DFT results

| Crystal | Space group | System | Method | Volume [Å³/atom] | measured |
|---|---|---|---|---|---|
| In6 O12 W1 | No. 148 | -0.75% (11-20) biaxial strain | PET-MAD-S 1.6 (machine-learned potential) | 12.2 | unstrained In6 O12 W1 (R-3): volume = 12.19 Å³/atom (diffraction) |
| Pt6 Re1 Zn1 | No. 123 | - | r2SCAN | 15.0 | - |
| Co4 Hf5 Mo1 | No. 123 | - | r2SCAN | 16.4 | - |
| Cl6 Cs2 Th1 | No. 225 | - | PBEsol0 | 34.0 | Cl6 Cs2 Th1 (P-3m1): volume = 33.68 Å³/atom (diffraction) |
| C1 Li1 N1 O1 | No. 148 | - | HSE06 | 13.4 | - |
| Cu1 Ir2 Zr3 | No. 65 | uniaxially strained by -1.5% along [001] | PET-OMAD-S (machine-learned potential) | 17.2 | - |
| monoclinic MoTe2 | - | P = 2 GPa | r2SCAN+D3(BJ) | 24.4 | MoTe2 (P63/mmc) at ambient pressure: volume = 24.96 Å³/atom (diffraction) |
| Mo1 O8 Pb2 W1 | No. 82 | - | r2SCAN | 15.0 | - |
| Cl1 Mn1 O3 | No. 36 | P = 6 GPa | MACE-MPA-0+D3(BJ) (machine-learned potential) | 15.4 | - |
| In1 Pt7 | No. 225 | - | r2SCAN | 15.8 | - |
| Ge1 Hf2 O8 Si1 | No. 82 | +0.5% (001) biaxial strain | r2SCAN | 10.0 | - |
| Al1 As2 Ga3 P2 | No. 8 | - | PBEsol | 21.4 | - |
| Hg2 S2 Se1 Zn1 | No. 36 | - | PBEsol | 24.2 | - |
| Al1 Ga1 In2 N4 | No. 38 | uniaxially strained by +0.5% along [100] | GFN1-xTB (tight binding) | 14.7 | - |
| Cu2 Sn2 Te3 | No. 14 | P = 4 GPa | PET-OMAD-S (machine-learned potential) | 22.3 | - |
| LaMn2GeSi | I4mm | spins ferromagnetic | PBEsol | 16.9 | - |
| Co2 Mn1 Pb1 | No. 225 | - | PBEsol | 13.6 | - |
| rock-salt SnTe | Fm-3m | -2.4% uniaxial strain along [001] | AM05 | 31.0 | unstrained SnTe (Fm-3m): volume = 31.55 Å³/atom (diffraction) |
| In1 O4 V1 | No. 63 | +2% (001) biaxial strain | PBEsol | 13.9 | unstrained In1 O4 V1 (Cmcm): volume = 13.53 Å³/atom (diffraction) |
| Br1 Cl2 I1 Pd1 Rb2 | No. 38 | - | HSE06 | 37.4 | - |
| C1 Nb1 | No. 187 | - | OFR2 | 11.5 | C1 Nb1 (Fm-3m): volume = 11.16 Å³/atom (diffraction) |
| I1 P1 Sr2 | No. 166 | - | HSE06 | 34.8 | - |
| Hf3GeN | Cmcm | +1.6% biaxial strain in the (100) plane | PBEsol | 16.0 | - |
| Cu2HgSiS4 | Pmn21 | - | PBEsol | 18.8 | - |
| Pt3 V1 | No. 194 | spin-restricted | PBEsol | 14.4 | Pt3 V1 (Pm-3m): volume = 14.59 Å³/atom (diffraction) |
| Ti2Ir2CoCuAl2 | P-4m2 | spins parallel | PBEsol | 13.5 | - |
| Al3 Ga1 Nb4 Ru4 Ti4 | No. 215 | - | PBEsol | 15.2 | - |
| V2WO8 | Cmm2 | - | r2SCAN | 12.8 | - |
| ZrTi3Pt4In2Sb2 | C2 | - | r2SCAN | 20.3 | - |
| Hf2 Ni1 Si4 V1 | No. 25 | - | r2SCAN | 14.7 | - |
| As1 Ca2 Mg1 N1 | No. 123 | - | r2SCAN | 19.2 | - |
| K4 Ni1 Pd1 S4 | No. 12 | - | MACE-MPA-0 (machine-learned potential) | 24.2 | - |